* AgBiP2Se6 (P312): DFT-HSE06 calculated minimum direct band gap 2.20 eV, density 4.68 g/cm^3; vs observed: AgBiP2Se6 (R-3): smallest direct gap = 1.67 eV (at 20 K, by thermoreflectance, on a thin flake)
* Rb2BeSiO4 (Cmc2_1): DFT-HSE06 calculated minimum direct band gap 6.16 eV